## PtNiCu (space group P3m1)
EAM (force field) results
mean atomic volume: 12.2 A^3/atom

## alpha-cristobalite GeO2 (space group P41212), +1% biaxial strain in the (001) plane
PBE results
mean atomic volume: 15.9 A^3/atom
measured: unstrained GeO2 (P42/mnm): volume = 9.20 Å³/atom (diffraction)

## 8H-SiC (space group P63mc)
Vashishta (force field) results
mean atomic volume: 10.3 A^3/atom
measured: volume = 10.34 Å³/atom (8-layer polytype, diffraction)

## tetragonal Zn3Ge (space group I4/mmm)
PET-OMat-S (machine-learned potential) results
mean atomic volume: 16.4 A^3/atom

## tetragonal Cd4CsAs3 (space group P4/mmm)
r2SCAN results
mean atomic volume: 28.1 A^3/atom
measured: volume = 27.29 Å³/atom (200 K, diffraction)

## orthorhombic Ga5Pb3 (space group C222)
LDA results
mean atomic volume: 22.2 A^3/atom

## trigonal AlGa2Sb3 (space group P3m1)
PBE results
mean atomic volume: 30.0 A^3/atom

## W2Ge (space group Ibam)
AM05 results
mean atomic volume: 15.0 A^3/atom

## orthorhombic SbTaCl8 (space group Cmmm), under 2 GPa
PET-OMat-S+D3(BJ) (machine-learned potential) results
mean atomic volume: 24.6 A^3/atom

## MgZnO2 (space group Ima2)
PBE results
mean atomic volume: 12.4 A^3/atom

## antifluorite dirubidium selenide, +0.8% (110) biaxial strain
r2SCAN+D3(BJ)-ATM results
mean atomic volume: 42.9 A^3/atom
measured: unstrained Rb2Se (Fm-3m): volume = 42.97 Å³/atom (diffraction)

## tetragonal Al2YLaO6 (space group I-42m), +0.8% uniaxial strain parallel to [100]
SevenNet-0 (machine-learned potential) results
mean atomic volume: 10.8 A^3/atom

## TaVSe5 (space group Pm)
PET-OMAD-S (machine-learned potential) results
remark: doubtful: it relaxed to a cell whose proportions differ from the given one's by over 8%
mean atomic volume: 29.2 A^3/atom

## Ba2CaIrO6 (space group Fm-3m)
PBE results
remark: not the ground state
mean atomic volume: 15.1 A^3/atom
measured: volume = 14.63 Å³/atom (298 K, diffraction)

## trigonal MoWN2 (space group P-3m1)
PBEsol results
mean atomic volume: 9.9 A^3/atom

## trigonal titanium(IV) oxide (space group P3121)
PBEsol results
mean atomic volume: 19.7 A^3/atom
measured: TiO2 (P42/mnm): volume = 10.38 Å³/atom (diffraction)